Calculated properties

## Rh3Pb2Te2 [R-3m]
MACE-MPA-0 (machine-learned potential) results
shear modulus (Hill average): 31.16 GPa
Young's modulus (Hill average): 80.39 GPa
elastic constant C11: 110.5 GPa
elastic constant C12: 43.78 GPa
elastic constant C13: 45.63 GPa
elastic constant C33: 86.46 GPa

## trigonal scandium aluminum nitride ScAlN2 [P3m1]
PET-OMat-S (machine-learned potential) results
shear modulus (Hill average): 61.63 GPa
Young's modulus (Hill average): 163.4 GPa
elastic constant C11: 248.1 GPa
elastic constant C12: 108.2 GPa
elastic constant C13: 123.3 GPa
elastic constant C33: 204.9 GPa

## trigonal indium gallium arsenide In2GaAs3 [P3m1]
DFT (PBEsol) results
shear modulus (Hill average): 29.41 GPa
Young's modulus (Hill average): 75.60 GPa
elastic constant C11: 101.6 GPa
elastic constant C12: 38.40 GPa
elastic constant C13: 33.36 GPa
elastic constant C33: 115.0 GPa

## hexagonal scandium indium gallium oxide Sc2InGaO6 [P-6m2]
SevenNet-0+D3(BJ) (machine-learned potential) results
shear modulus (Hill average): 61.11 GPa
Young's modulus (Hill average): 163.4 GPa
elastic constant C11: 259.2 GPa
elastic constant C12: 158.1 GPa
elastic constant C13: 116.8 GPa
elastic constant C33: 220.7 GPa

## tetragonal cadmium manganese selenide CdMnSe2 [I-42d]
SevenNet-0 (machine-learned potential) results
shear modulus (Hill average): 13.99 GPa
Young's modulus (Hill average): 38.55 GPa
Poisson's ratio (Hill average): 0.378
longitudinal speed of sound in a polycrystal: 3.833 km/s
transverse speed of sound in a polycrystal: 1.698 km/s
elastic Debye temperature: 188.2 K

## tetragonal Ga5N2P2As [I-4m2]
MACE-MPA-0 (machine-learned potential) results
shear modulus (Hill average): 33.22 GPa
Young's modulus (Hill average): 87.12 GPa
elastic constant C11: 124.9 GPa
elastic constant C12: 42.70 GPa
elastic constant C13: 61.49 GPa
elastic constant C33: 111.0 GPa

## orthorhombic Mn-Ag-Zn compound Mn3AgZn4 [Cmmm]
SevenNet-l3i5 (machine-learned potential) results
shear modulus (Hill average): 29.46 GPa
Young's modulus (Hill average): 79.65 GPa
Poisson's ratio (Hill average): 0.352
longitudinal speed of sound in a polycrystal: 4.087 km/s
transverse speed of sound in a polycrystal: 1.954 km/s
elastic Debye temperature: 269.1 K

## triclinic Li2BiSbF12 [P-1]
DFT (PBEsol) results
shear modulus (Hill average): 17.34 GPa
Young's modulus (Hill average): 40.06 GPa
Poisson's ratio (Hill average): 0.155
longitudinal speed of sound in a polycrystal: 3.074 km/s
transverse speed of sound in a polycrystal: 1.963 km/s

## HgZnSeTe [P3m1]
PET-OMAD-S+D3(BJ) (machine-learned potential) results
shear modulus (Hill average): 11.44 GPa
Young's modulus (Hill average): 31.95 GPa
elastic constant C11: 59.54 GPa
elastic constant C12: 44.89 GPa
elastic constant C13: 41.39 GPa
elastic constant C33: 95.09 GPa

## cubic iridium silicide IrSi [P213]
DFT (PBE) results
shear modulus (Hill average): 85.18 GPa
Young's modulus (Hill average): 229.3 GPa
elastic constant C11: 356.5 GPa
elastic constant C12: 194.6 GPa
elastic constant C44: 88.11 GPa
Poisson's ratio (Hill average): 0.346

## tetragonal PbGeSi14 [P-4m2]
GFN1-xTB (tight binding) results
shear modulus (Hill average): 38.27 GPa
Young's modulus (Hill average): 98.18 GPa
elastic constant C11: 128.6 GPa
elastic constant C12: 41.44 GPa
elastic constant C13: 56.03 GPa
elastic constant C33: 113.5 GPa

## tetragonal lanthanum magnesium silicide LaMg4Si3 [P4/mmm]
PET-OMAD-S (machine-learned potential) results
shear modulus (Hill average): 31.74 GPa
Young's modulus (Hill average): 80.96 GPa
elastic constant C11: 103.9 GPa
elastic constant C12: 32.85 GPa
elastic constant C13: 44.35 GPa
elastic constant C33: 89.92 GPa

## trigonal Hg2Cd2S3Se [P3m1]
Stillinger-Weber (force field) results
shear modulus (Hill average): 29.86 GPa
Young's modulus (Hill average): 77.29 GPa
elastic constant C11: 104.8 GPa
elastic constant C12: 43.47 GPa
elastic constant C13: 39.32 GPa
elastic constant C33: 109.2 GPa

## monoclinic Sb5AlP6 [Pm]
PET-OMat-S (machine-learned potential) results
shear modulus (Hill average): 19.30 GPa
Young's modulus (Hill average): 47.40 GPa

## tetragonal lead oxide PbO [P42/mmc]
PET-OMat-S (machine-learned potential) results
shear modulus (Hill average): 20.06 GPa
Young's modulus (Hill average): 53.65 GPa
elastic constant C11: 81.06 GPa
elastic constant C12: 16.88 GPa
elastic constant C13: 48.55 GPa
elastic constant C33: 160.0 GPa

## zinc blende SiGe
DFT (PBEsol) results
shear modulus (Hill average): 56.32 GPa
Young's modulus (Hill average): 137.4 GPa
energy relative to the Cm structure: 8.69 meV/atom

## cubic sodium lanthanum titanium oxide NaLaTi2O6 [Fm-3m]
DFT (PBE) results
shear modulus (Hill average): 100.8 GPa
Young's modulus (Hill average): 254.8 GPa
elastic constant C11: 328.7 GPa
elastic constant C12: 105.8 GPa
elastic constant C44: 94.22 GPa

## monoclinic Al2PAs [Cm]
GFN1-xTB (tight binding) results
shear modulus (Hill average): 33.17 GPa
Young's modulus (Hill average): 85.74 GPa
Poisson's ratio (Hill average): 0.293
Vickers hardness (empirical estimate): 5.008 GPa
longitudinal speed of sound in a polycrystal: 6.050 km/s
transverse speed of sound in a polycrystal: 3.276 km/s

## Al4Sb3P [P-43m]
PET-OMAD-S (machine-learned potential) results
shear modulus (Hill average): 29.54 GPa
Young's modulus (Hill average): 75.64 GPa
elastic constant C11: 84.39 GPa
elastic constant C12: 43.89 GPa
elastic constant C44: 38.04 GPa
Poisson's ratio (Hill average): 0.280

## trigonal ZrMo3C2N2 [P-3m1]
PET-OMAD-S (machine-learned potential) results
shear modulus (Hill average): 160.9 GPa
Young's modulus (Hill average): 408.9 GPa
elastic constant C11: 455.0 GPa
elastic constant C12: 175.7 GPa
elastic constant C13: 209.9 GPa
elastic constant C33: 601.2 GPa

## tetragonal sodium silver chloride NaAgCl2 [P4/mmm]
PET-MAD-S 1.6 (machine-learned potential) results
shear modulus (Hill average): 13.08 GPa
Young's modulus (Hill average): 35.34 GPa
elastic constant C11: 54.26 GPa
elastic constant C12: 36.56 GPa
elastic constant C13: 25.42 GPa
elastic constant C33: 71.05 GPa

## h-WO3 [P6/mmm]
r2SCAN meta-GGA results
shear modulus (Hill average): 120.9 GPa
Young's modulus (Hill average): 300.2 GPa
elastic constant C11: 401.9 GPa
elastic constant C12: 97.88 GPa
elastic constant C13: 36.68 GPa

## rhombohedral scandium gallium nitride ScGaN2 [R-3m]
SevenNet-0 (machine-learned potential) results
shear modulus (Hill average): 89.38 GPa
Young's modulus (Hill average): 234.3 GPa
elastic constant C11: 354.5 GPa
elastic constant C12: 153.1 GPa
elastic constant C13: 114.7 GPa
elastic constant C33: 384.7 GPa

## K2NiF4-type Rb2MgF4
PET-MAD-S 1.6 (machine-learned potential) results
shear modulus (Hill average): 25.01 GPa
Young's modulus (Hill average): 63.54 GPa
elastic constant C11: 89.16 GPa
elastic constant C12: 29.41 GPa
elastic constant C13: 24.28 GPa
elastic constant C33: 81.22 GPa

## monoclinic GeSi3C3Sn [C2]
PET-OMAD-S (machine-learned potential) results
shear modulus (Hill average): 96.52 GPa
Young's modulus (Hill average): 237.4 GPa
Poisson's ratio (Hill average): 0.230
Vickers hardness (empirical estimate): 14.57 GPa
longitudinal speed of sound in a polycrystal: 7.649 km/s
transverse speed of sound in a polycrystal: 4.531 km/s

## Al2NP [Cm]
PET-OMAD-S (machine-learned potential) results
shear modulus (Hill average): 59.58 GPa
Young's modulus (Hill average): 151.7 GPa

## rhombohedral SmYO2F2 [R3m]
SevenNet-0 (machine-learned potential) results
shear modulus (Hill average): 55.65 GPa
Young's modulus (Hill average): 144.4 GPa
elastic constant C11: 200.5 GPa
elastic constant C12: 88.64 GPa
elastic constant C13: 81.49 GPa
elastic constant C33: 171.8 GPa

## tetragonal cerium oxide CeO2 [I41/amd]
DFT (PBE) results
shear modulus (Hill average): 21.87 GPa
Young's modulus (Hill average): 61.85 GPa
energy relative to the fluorite structure: 128.0 meV/atom
measured: CeO2 (cubic fluorite, Fm-3m): shear modulus = 82.7 GPa (ceramic, ultrasonic shear sound speed and XRD density); CeO2 (fluorite, Fm-3m): Young's modulus = 249 GPa (polycrystal, 298 K)

## 2H-MoS2 [P63/mmc], at 1 GPa
GFN1-xTB (tight binding) results
remark: doubtful: it relaxed to a cell whose proportions differ from the given one's by over 8%
shear modulus (Hill average): 26.50 GPa
Young's modulus (Hill average): 69.19 GPa
elastic constant C11: 154.6 GPa
elastic constant C12: 45.93 GPa
elastic constant C13: 14.93 GPa
measured: MoS2 (P63/mmc) at ambient pressure: Young's modulus = 330 GPa (suspended thin sheets, average), C11 = 238 GPa, C13 = 23 GPa

## monoclinic strontium europium magnesium antimonide SrEuMg4Sb4 [P2/m]
DFT (PBEsol) results
shear modulus (Hill average): 27.64 GPa
Young's modulus (Hill average): 67.90 GPa
largest spin moment on one atom: 6.844 μB
Poisson's ratio (Hill average): 0.228
longitudinal speed of sound in a polycrystal: 4.080 km/s
transverse speed of sound in a polycrystal: 2.421 km/s

## In2PAs [R-3m]
GFN1-xTB (tight binding) results
shear modulus (Hill average): 39.47 GPa
Young's modulus (Hill average): 104.1 GPa
elastic constant C11: 153.8 GPa
elastic constant C12: 49.57 GPa
elastic constant C13: 85.71 GPa
elastic constant C33: 110.6 GPa

## tetragonal Fe-Co-Pt-Ni compound FeCoPt3Ni3 [P-4m2]
SevenNet-l3i5 (machine-learned potential) results
shear modulus (Hill average): 85.34 GPa
Young's modulus (Hill average): 231.1 GPa
elastic constant C11: 355.2 GPa
elastic constant C12: 227.3 GPa
elastic constant C13: 230.6 GPa
elastic constant C33: 300.2 GPa